We ran PBE+rVV10L on Ag2As2S3TeSe2 in Cm (remark: doubtful: it includes the strain energy of another functional's geometry) and found that its formation energy from the elements is 0.02 eV/atom.

When Cd₃SeTe₂ in Imm2 (+0.75% (010) biaxial strain) is calculated with DFT-r2SCAN, the hole effective mass (harmonic mean over directions) is 0.218 mₑ, the energy difference ΔE with respect to the unstrained lattice is 0.637 meV atom⁻¹ and the mean biaxial stress (tension positive) is 0.519 GPa.

We ran DFT-r2SCAN on Pb₂TiSnO₆ in Pmm2 (+5.4% shear deformation between [010] and [001]) and found that its theoretical Eg^dir is 2.700 eV.

When ZnCd3O4 in P-43m is calculated with HSE06+D3(BJ)-ATM, the theoretical Eg^dir is 1.207 eV. Measurements on ZnCd3O4 (alloy, Fm-3m) find an optical gap of 2.8 eV.

We ran PET-OMAD-S (machine-learned potential) on HfSi3C2Ge2 in P3m1 and found that its cell volume per atom is 14.7 A^3/atom.

We ran DFT-PBE on AgCuSn₂ in P6̄m2 and found that its theoretical bandgap is 0.00 eV.

When AlNbO₄ in Imm2 is calculated with DFT-PBE, the formation energy from the elements is -2.82 eV/atom.

We ran DFT-PBEsol on Au₂PbP₂ in Cmcm and found that its cell length a is 3.231 Å, its b-axis lattice constant is 11.39 Å, its length of lattice vector c is 11.20 Å, its density is 10.68 g/cm³, its average distance from each atom to its closest neighbor is 2.389 Å and its minimum distance from Pb to its nearest neighbors is 2.886 Å. Measurements on Au2PbP2 (Cmcm) find a = 3.236, b = 11.371, c = 11.218 Å (X-ray diffraction, on the paper's own axes).

We ran DFT (LDA) on SrMn₂As₂ in P3̄m1 (remark: not the ground state) and found that its density of states within about 0.2 eV of the Fermi energy is 0.734 states/eV per atom, its spin polarization ratio near the Fermi energy is 20.91 % and its highest spin moment of any atom is 1.837 Bohr magnetons. In the lab, SrMn2As2 (trigonal CaAl2Si2-type, P-3m1) shows an ordered moment of 3.6 μB (for Mn, neutron diffraction).

When BaIn₂ in P4/nmm (-4.5% strain along the [110] axis, no transverse cell relaxation) is calculated with PBE+D3, the energy difference ΔE with respect to the unstrained lattice is 12.41 meV atom⁻¹ and the uniaxial stress (tension positive) is -2.790 GPa.

We ran optB88-vdW on BaAlBO₃F₂ in P6̄2c (-1.5% (0001) biaxial strain) and found that its theoretical bandgap is 6.55 eV. Experiment gives unstrained BaAlBO3F2 (P-62c) an optical gap of 7.52 eV (UV absorption edge).

We ran LDA (VWN) on TaWS₄ in P6̄m2 and found that its density of states within about 0.2 eV of the Fermi energy is 0.390 states/eV per atom.

We ran MACE-MPA-0 (machine-learned potential) on Na2LiOs2O6 in R-3 (remark: doubtful: it relaxed to a cell whose proportions differ from the given one's by over 8%) and found that its cell volume per atom is 11.9 A^3/atom.

We ran rVV10 on Ag in C2/m (-2.4% biaxial strain in the (001) plane) and found that its density of states within about 0.2 eV of the Fermi energy is 0.277 states/eV per atom, its Fermi velocity averaged over the Fermi surface is 13.94 10⁵ m/s, its energy difference ΔE with respect to the unstrained lattice is 6.222 meV atom⁻¹ and its mean biaxial stress (tension positive) is -2.359 GPa.

When Cs₂AuCuO₂ in C2/m is calculated with DFT-PBE, the hole effective mass (harmonic mean over directions) is 0.714 mₑ.

When Rb₂AgMnF₆ in Fm3̄m is calculated with vdW-DF-cx, the magnetization M is 0.40 μB per atom.

When Sn₃Si₃C₄Ge₂ in Cm (+3% (001) biaxial strain) is calculated with PET-OMAD-S (machine-learned potential), the cell volume per atom is 16.7 A^3/atom.

We ran DFT-PBE on VO2(B) in C2/m (+1% biaxial strain in the (100) plane) and found that its theoretical bandgap is 0.00 eV. Experiment gives VO2 (C2/m) a band gap of 0.6 eV (give or take 0.1, in a phase that strain holds, at an unstated temperature, by infrared spectroscopy and ellipsometry, on a twinned crystal).

We ran MACE-MPA-0 (machine-learned potential) on Na2ScTa2O8 in P4/mmm and found that its cell volume per atom is 15.1 A^3/atom.

When KYF₄ in R3̄m is calculated with DFT-PBE, the static k value is 9.2.

We ran PBE0@PBE on Si₂N₂O in Cmc2₁ (uniaxial strain ∥ [010]: +1.2%) and found that its theoretical bandgap is 7.12 eV.

When CsKAgSbCl₆ in P4/nmm is calculated with DFT-PBEsol (remark: doubtful), the hole effective mass (harmonic mean over directions) is 0.378 mₑ.

When W₂Mo₂S₃Te₅ in Pm (uniaxial strain ∥ [100]: -0.75%) is calculated with optB88-vdW, the hole effective mass (harmonic mean over directions) is 2.042 mₑ, the energy difference ΔE with respect to the unstrained lattice is 0.574 meV atom⁻¹ and the uniaxial stress (tension positive) is -1.004 GPa.

When CoCuAl₃ in I4mm (+2% (001) biaxial strain) is calculated with DFT-PBEsol, the density of states within about 0.2 eV of the Fermi energy is 0.395 states/eV per atom and the mean biaxial stress (tension positive) is 2.429 GPa.

We ran DFT (LDA) on Ca₂In₂O₅ in Ima2 and found that its formation energy from the elements is -2.54 eV/atom.

When SiO₂ in I4₁/amd is calculated with revPBE+D3(BJ) (remark: doubtful: it includes the strain energy of another functional's geometry), the energy relative to the P41212 phase is 119.3 meV atom⁻¹.

When pyrite FeS2 in Pa-3 is calculated with DFT-r2SCAN, the conduction-band effective mass is 0.45 mₑ.

We ran DFT-PBE on KLaSn₂O₆ in Amm2 and found that its conduction-band effective mass is 0.19 mₑ.

We ran rev-vdW-DF2 on cubic perovskite SrTiO₃ (under an applied pressure of 10 GPa) (remark: doubtful) and found that its hole effective mass (harmonic mean over directions) is 1.091 mₑ.

We ran DFT-HSE06 on In3GaN4 in P-43m and found that its theoretical bandgap is 1.00 eV.

We ran PBE+U on Li₅Ca₂Eu₂As₅ in Cmcm and found that its theoretical lowest unoccupied minus highest occupied band energy on the Brillouin-zone sampling grid (can exceed the band gap, 0 if smaller than 0.1 eV) is 0.00 eV.

We ran DFT (LDA) on Al2PAs in R3m and found that its cell volume per atom is 21.1 A^3/atom.